Simulation summary

Within GGA-PBEsol, orthorhombic Al8Cu4Rh3Co in Imm2 (+0.75% biaxial strain in the (001) plane) is found to have a volume per atom of 13.0 Å³ per atom. Within r²SCAN, rhombohedral In5BAlP7 in R3m is found to have a volume per atom of 23.0 Å³ per atom. Within GGA-PBEsol, infinite-layer NiGdO2 (at 4 GPa) is found to have a volume per atom of 11.3 Å³ per atom. FeAuSb4 in P2/m (-3% biaxial strain in the (001) plane) was studied in GGA-PBEsol, where its volume per atom equals 21.5 Å³ per atom. tetragonal PbGa4Zn3Sr2 in P-4m2 was studied in GGA-PBEsol, where its volume per atom equals 21.5 Å³ per atom. WTa2VC3 in R3m was studied in PET-OMat-S (machine-learned potential), where its volume per atom equals 11.5 Å³ per atom. tetragonal NiAg9Ta2 in I4/mmm (I4/mmm order with 56% unlike pairs) was studied in GGA-PBEsol, where its volume per atom equals 16.4 Å³ per atom. Within PET-MAD-S 1.6 (machine-learned potential), tetragonal HgBaAsF in P4/nmm is found to have a volume per atom of 23.6 Å³ per atom. monoclinic Zn6Mg2SeSTe6 in Cm was studied in GGA-PBEsol, where its volume per atom equals 27.1 Å³ per atom. hexagonal Nb3V3Ge2Si in P-62m (at 10 GPa) was studied in GGA-PBEsol, where its volume per atom equals 14.2 Å³ per atom. monoclinic Al3GaP2Sb2 in Cm (+1% biaxial strain in the (001) plane) was studied in PET-OMat-S (machine-learned potential), where its volume per atom equals 25.5 Å³ per atom. Within PET-OMAD-S (machine-learned potential), orthorhombic CuSrBaP2 in Cmc2_1 (+1% biaxial strain in the (001) plane) is found to have a volume per atom of 26.2 Å³ per atom. Within GGA-PBEsol, AlSiO3 in P-31m is found to have a volume per atom of 10.8 Å³ per atom. orthorhombic PtCr2B2 in Immm was studied in MACE-MPA-0 (machine-learned potential) (remark: not the ground state), where its volume per atom equals 10.2 Å³ per atom. rhombohedral In2Cu2Pd3 in R-3m (-0.5% biaxial strain in the (0001) plane) was studied in HSEsol, where its volume per atom equals 15.3 Å³ per atom. ZrTiPd2Si4 in Pm was studied in GGA-PBEsol, where its volume per atom equals 15.2 Å³ per atom. orthorhombic UO2Br in Cmcm (+2.4% uniaxial strain along [100]) was studied in vdW-DF2, where its volume per atom equals 22.9 Å³ per atom. When unstrained UO2Br (Cmcm) is measured, the volume is 20.63 Å³/atom (diffraction). rhombohedral ZnSnN2 (zinc tin nitride) in R3m (started as R3m) was studied in SevenNet-0+D3(BJ) (machine-learned potential), where its volume per atom equals 13.7 Å³ per atom. tetragonal AgAlSe2 (silver aluminum selenide) in P-4m2 (-1.5% biaxial strain in the (001) plane) was studied in PET-MAD-S 1.6 (machine-learned potential), where its volume per atom equals 24.2 Å³ per atom. When unstrained AgAlSe2 (I-42d) is measured, the volume is 23.83 Å³/atom (diffraction). L10 FePt in P4/mmm (-0.8% biaxial strain in the (001) plane) was studied in r2SCAN+rVV10 (remark: not the ground state), where its volume per atom equals 13.7 Å³ per atom. In experiments on unstrained FePt (P4/mmm), the volume is 13.80 Å³/atom (diffraction). tetragonal Co2NbTaSi4 in P-4m2 was studied in AM05, where its volume per atom equals 13.0 Å³ per atom. rhombohedral Sb3Te4 in R-3m (at 1.5 GPa) was studied in rev-vdW-DF2, where its volume per atom equals 31.2 Å³ per atom. Within LDA, BaSnO3 in R-3m is found to have a volume per atom of 14.9 Å³ per atom. Experiment gives BaSnO3 (Pm-3m) a volume of 13.87 Å³/atom (diffraction). Within vdW-DF2, trigonal SnZrS2Te2 in P-3m1 is found to have a volume per atom of 30.0 Å³ per atom.